Computed values

Calculations on Ag2 Nb1 Rh1 (P4/mmm) with PBEsol (remark: without LO-TO splitting) yield a highest-frequency Γ mode without LO–TO splitting of 221 cm⁻¹.
With PET-OMat-S (machine-learned potential), we obtain for Al4 N1 P1 Sb2 (P-4m2) a lowest zone-centre optic mode frequency (negative when imaginary) of 62.70 cm⁻¹.
Calculations on Hf3 O8 Zr1 (P2/m) with vdW-DF3-opt1 yield an effective mass of electrons of 0.93 m₀.
Calculations on Al4 Co2 Fe1 (I4/mmm) with PBEsol (remark: without LO-TO splitting) yield a highest-frequency Γ mode without LO–TO splitting of 422 cm⁻¹.
Calculations on Hf2 Ir1 Mn3 (R-3m) (-2% biaxial strain in the (11-20) plane) with r2SCAN (remark: not the ground state) yield a lattice parameter along the a axis of 5.078 angstrom, a cell length c of 12.38 angstrom, a mass density of 12.68 g/cm^3, a ⟨dNN⟩ of 2.671 angstrom, a minimum first-shell distance around Mn of 2.525 angstrom and a longest Mn bond length in the first coordination shell of 3.021 angstrom.
Calculations on Ti2InGa (P4/mmm) with r2SCAN yield a phonon-limited in-plane resistivity ρab at 300 K of 12.62 μΩ-cm, a c-axis resistivity due to electron-phonon scattering at 300 K of 60.12 μΩ-cm, a λep of 0.235 and a conduction-electron mean free path at 300 K of 8.193 nm.
Calculations on Ag1 Cd1 Li1 Se3 Si1 Te1 (P1) with SevenNet-l3i5 (machine-learned potential) yield a bulk modulus B of 34 GPa.
With r2SCAN, we obtain for yttrium monotelluride (P4/nmm) a phonon-limited in-plane resistivity ρab at 300 K of 38.53 μΩ-cm, a c-axis resistivity due to electron-phonon scattering at 300 K of 134.9 μΩ-cm, a λep of 0.703 and a conduction-electron mean free path at 300 K of 4.183 nm.
Calculations on Cd1 P1 Rb1 (P63/mmc) with r²SCAN50 yield a calculated Eg^dir of 3.131 eV.
When InPO4 (Cmcm) is measured, the band gap is 3.8 eV. With HSE06, we obtain for indium orthophosphate (Cmmm) a calculated VBM–CBM gap of 3.13 eV.
With HSE06, we obtain for Ba1 F6 Th1 (Fm-3m) a ΔHf of -4.18 eV atom⁻¹.
Measurements on unstrained BP (F-43m) find a volume of 11.77 Å³/atom (diffraction). With GFN1-xTB (tight binding), we obtain for wurtzite boron monophosphide (+2% uniaxial strain along [11-20]) a V/N of 12.2 Å³/atom.
With LDA, we obtain for Rb1 Sc1 Te2 (R-3m) a calculated VBM–CBM gap of 0.56 eV.
Calculations on C3 Mo2 Nb1 W3 (P3m1) with r2SCAN yield a V/N of 12.7 Å³/atom.
Calculations on Al1 Au1 Se2 (P42/m) with HSE06+BSE yield an index of refraction at 589 nm (excitons included) of 2.549.
Calculations on La2InSi2 (Immm) with PBEsol yield a mean density of states in a window of roughly ±0.2 eV centred on EF of 0.673 states/eV per atom, an isotropic shear modulus μ (Hill approximation) of 43.96 GPa, an E_Hill of 109.5 GPa, a Drude plasma energy ħω_p averaged over directions of 3.388 eV, a product of resistivity and electron mean free path, averaged over directions of 20.32 10⁻¹⁶ Ω m² and a VRH Poisson's ratio of 0.246.
With PET-MAD-S 1.6 (machine-learned potential), we obtain for Na2SnGeBr6 (R3) (remark: doubtful: the cell's symmetry or starting geometry may have kept it from a lower structure) a V/N of 31.1 Å³/atom.
Calculations on N1 Ti1 Zr2 (P63/mmc) with HSEsol yield a mean density of states in a window of roughly ±0.2 eV centred on EF of 0.438 states/eV per atom.
Calculations on Ag1 Au2 In2 Sn1 (P-4m2) (-1.5% biaxial strain in the (001) plane) with rMS-RPBEl yield a mean density of states in a window of roughly ±0.2 eV centred on EF of 0.344 states/eV per atom and an average in-plane stress (tensile positive) of -0.766 GPa.
With BLYP, we obtain for α-dilithium oxide (+4.5% uniaxial strain along [001]) an E_strain of 9.904 meV atom⁻¹ and a uniaxial stress (+ tensile, − compressive) of 8.585 GPa.
With HSE03, we obtain for L12 CrPd3 a mean density of states in a window of roughly ±0.4 eV centred on EF of 0.893 states/eV per atom, a DOS spin polarization near EF of -15.07 % and a maximum site-projected spin moment of 3.828 μB.
Calculations on Nb1 Si2 Ta2 Zr1 (I4mm) with PBEsol yield a C33 of 372.7 GPa, a C44 of 77.89 GPa and a VRH Poisson's ratio of 0.313.
With PBEsol, we obtain for Nb5 W1 (C2/m) a mean density of states in a window of roughly ±0.2 eV centred on EF of 1.184 states/eV per atom, an isotropic shear modulus μ (Hill approximation) of 37.00 GPa, an E_Hill of 104.6 GPa, a VRH Poisson's ratio of 0.413, a polycrystalline longitudinal sound velocity of 4.882 km s⁻¹ and a polycrystalline shear wave velocity of 1.880 km s⁻¹.
With HSE06, we obtain for Mg2 O3 Zn1 (P-6m2) (+2% biaxial strain in the (0001) plane) a calculated VBM–CBM gap of 3.45 eV.